Calculations on hexagonal YBeC (space group P63/mmc) with r2SCAN meta-GGA yield an average volume per atom of 12.2 Å³ per atom.

Calculations on orthorhombic RuAsP (space group Pmn21) with r2SCAN meta-GGA yield an average volume per atom of 15.7 Å³ per atom.

Calculations on hexagonal CeIrSn (space group P-62m) with r2SCAN meta-GGA yield an average volume per atom of 21.9 Å³ per atom.

Calculations on cubic Eu2TiWO6 (space group Fm-3m) with r2SCAN meta-GGA yield an average volume per atom of 12.2 Å³ per atom.

With r2SCAN+rVV10, we obtain for monoclinic ThClF3 (space group C2/m) an average volume per atom of 15.7 Å³ per atom.

With r2SCAN meta-GGA, we obtain for monoclinic CsAs2F7 (space group P2/c) an average volume per atom of 18.5 Å³ per atom.

With r2SCAN+U, we obtain for NiMnFe2O6 (space group R3) an average volume per atom of 9.8 Å³ per atom.

Calculations on cubic LaMoZn12 (space group Fm-3c) with r2SCAN meta-GGA yield an average volume per atom of 16.4 Å³ per atom.

With r2SCAN meta-GGA, we obtain for monoclinic CoSbAs (space group P21/c) an average volume per atom of 17.6 Å³ per atom.

With r2SCAN meta-GGA, we obtain for Sr3CoO5 (space group P63) an average volume per atom of 15.5 Å³ per atom.

Measurements on CsICl2 (R-3m) find a volume of 35.27 Å³/atom (diffraction). Calculations on cubic CsICl2 (space group Pa-3) with r2SCAN+rVV10 yield an average volume per atom of 37.8 Å³ per atom.

With r2SCAN meta-GGA, we obtain for Rb4ZnFe2GeS8 (space group P2) an average volume per atom of 27.9 Å³ per atom.

Calculations on triclinic Li10CuO4(O2)2 (space group P1) with r2SCAN meta-GGA yield an average volume per atom of 8.7 Å³ per atom.

With r2SCAN meta-GGA, we obtain for cubic ScMgPt2 (space group Fm-3m) an average volume per atom of 16.6 Å³ per atom.

Calculations on rhombohedral ScCrO3 (space group R-3) with r2SCAN+rVV10 yield an average volume per atom of 10.6 Å³ per atom.

With r2SCAN+U, we obtain for monoclinic NaV4O5 (space group Cm) an average volume per atom of 10.3 Å³ per atom.

With r2SCAN+U, we obtain for triclinic LaYCoAlO6 (space group P-1) (without spin polarization) an average volume per atom of 10.6 Å³ per atom.

Calculations on Pb2ZnTiO5 (space group I4mm) with vdW-DF-cx yield an average volume per atom of 15.0 Å³ per atom.

With r2SCAN+rVV10, we obtain for monoclinic YO(OH) an average volume per atom of 10.9 Å³ per atom.

With r2SCAN+D4, we obtain for rhombohedral Si5Br12 (space group R3) an average volume per atom of 31.9 Å³ per atom.

With PBE+D3, we obtain for orthorhombic RhO(OH) (space group Pmn21) an average volume per atom of 8.3 Å³ per atom.

With r2SCAN+rVV10, we obtain for rhombohedral Ca3Y2Te6 (space group R-3m) an average volume per atom of 33.2 Å³ per atom.

With r2SCAN+rVV10, we obtain for hexagonal Ca(OH)Cl (space group P63mc) an average volume per atom of 15.6 Å³ per atom.

Calculations on Li2AuF5 (space group C2/c) with r2SCAN meta-GGA yield an average volume per atom of 14.3 Å³ per atom.